Q: What does EAM (force field) give for NiW in R-3m?
A: The second-order elastic constant C44 is 42.05 GPa, the Poisson's ratio (Hill) is 0.397, the speed of sound (longitudinal, polycrystalline) is 3.545 km/s, the shear sound speed (polycrystalline) is 1.464 km/s and the Debye characteristic temperature from elastic data is 202.7 K.

Task: estimate the SevenNet-l3i5 (machine-learned potential) result for Sc₅AlN₆ in P31m, trigonal.
Answer: second-order elastic constant C44 117.6 GPa, Poisson's ratio (Hill) 0.321, speed of sound (longitudinal, polycrystalline) 7.816 km/s, shear sound speed (polycrystalline) 4.014 km/s and Debye characteristic temperature from elastic data 569.2 K

Q: What does GGA-PBE give for cubic CdTe?
A: The second-order elastic constant C44 is 19.20 GPa.
When it is measured, the C44 is 20.61 GPa (zinc blende, 77 K).

Task: estimate the GGA-PBE result for Ba₄Al₂TaNbO₁₂ in I4/mmm, tetragonal.
Answer: second-order elastic constant C44 116.8 GPa

Q: What does EAM (force field) give for NiCu₂Al₂ in R3m, rhombohedral (remark: doubtful: it relaxed to a cell whose proportions differ from the given one's by over 8%)?
A: The second-order elastic constant C44 is 23.40 GPa, the Poisson's ratio (Hill) is 0.358, the speed of sound (longitudinal, polycrystalline) is 4.386 km/s, the shear sound speed (polycrystalline) is 2.062 km/s and the Debye characteristic temperature from elastic data is 288.9 K.

Task: estimate the GGA-PBE result for NaCuI₂ in P4/mmm, tetragonal.
Answer: second-order elastic constant C44 10.83 GPa

Task: estimate the SevenNet-l3i5 (machine-learned potential) result for SiPb in P6₃/mmc, hexagonal.
Answer: second-order elastic constant C44 24.39 GPa, Poisson's ratio (Hill) 0.399, speed of sound (longitudinal, polycrystalline) 2.655 km/s, shear sound speed (polycrystalline) 1.089 km/s and Debye characteristic temperature from elastic data 122.1 K

Q: What does PET-OMat-S (machine-learned potential) give for trigonal Te in P3221 (remark: doubtful: it relaxed to a cell whose proportions differ from the given one's by over 8%)?
A: The second-order elastic constant C44 is 23.31 GPa, the Poisson's ratio (Hill) is 0.291, the speed of sound (longitudinal, polycrystalline) is 2.563 km/s, the shear sound speed (polycrystalline) is 1.391 km/s and the Debye characteristic temperature from elastic data is 141.1 K.
As measured, it has a C44 of 32.7 GPa (single crystal), a Poisson's ratio of 0.33 (hexagonal), a longitudinal speed of sound of 2610 m/s, a transverse speed of sound of 1.41 km/s (polycrystal, 98% dense, ultrasonic pulse-echo) and a Debye temperature of 153 K (low temperature limit).

Task: estimate the PET-OMAD-S+D3(BJ) (machine-learned potential) result for InP in P63mc (on the lattice of InAs).
Answer: second-order elastic constant C44 26.34 GPa, Poisson's ratio (Hill) 0.214, speed of sound (longitudinal, polycrystalline) 4.285 km/s, shear sound speed (polycrystalline) 2.586 km/s and Debye characteristic temperature from elastic data 282.4 K
As measured, unstrained InP (F-43m) has a Poisson's ratio of 0.36, a longitudinal speed of sound of 4.99 km/s and a transverse speed of sound of 3.08 km/s. As measured, unstrained InP (zincblende, F-43m) has a Debye temperature of 321 K (0 K).

Task: estimate the GGA-PBE result for Au in Fm-3m, cubic.
Answer: second-order elastic constant C44 27.22 GPa
When it is measured, the C44 is 42 GPa (fcc).

Q: What does GFN1-xTB (tight binding) give for C₅Si in P-3m1, trigonal?
A: The second-order elastic constant C44 is 235.2 GPa, the Poisson's ratio (Hill) is 0.197, the estimated Vickers hardness (empirical correlation) is 41.48 GPa, the speed of sound (longitudinal, polycrystalline) is 14.74 km/s, the shear sound speed (polycrystalline) is 9.055 km/s and the Debye characteristic temperature from elastic data is 1535 K.

Task: estimate the vdW-DF2 result for HgZnS₂ in P6₃mc, hexagonal.
Answer: second-order elastic constant C44 15.80 GPa, Poisson's ratio (Hill) 0.341, speed of sound (longitudinal, polycrystalline) 3.681 km/s, shear sound speed (polycrystalline) 1.808 km/s and Debye characteristic temperature from elastic data 204.2 K

Task: estimate the SevenNet-0 (machine-learned potential) result for L10 PdPt.
Answer: second-order elastic constant C44 69.96 GPa, Poisson's ratio (Hill) 0.384, speed of sound (longitudinal, polycrystalline) 3.913 km/s, shear sound speed (polycrystalline) 1.697 km/s and Debye characteristic temperature from elastic data 228.6 K

Task: estimate the SevenNet-0 (machine-learned potential) result for RuCoAl₂ in P4/mmm, tetragonal.
Answer: second-order elastic constant C44 72.99 GPa, Poisson's ratio (Hill) 0.369, speed of sound (longitudinal, polycrystalline) 6.194 km/s, shear sound speed (polycrystalline) 2.823 km/s and Debye characteristic temperature from elastic data 406.2 K

Task: estimate the MACE-MPA-0 (machine-learned potential) result for NiAg in P6₃/mmc, hexagonal.
Answer: second-order elastic constant C44 35.07 GPa, Poisson's ratio (Hill) 0.331, speed of sound (longitudinal, polycrystalline) 4.355 km/s, shear sound speed (polycrystalline) 2.187 km/s and Debye characteristic temperature from elastic data 298.9 K

Task: estimate the PET-OMat-S (machine-learned potential) result for Ba₂AlNbO₆ in P4/mmm, tetragonal (cell parameters taken from Ba₂FeNbO₆).
Answer: second-order elastic constant C44 104.3 GPa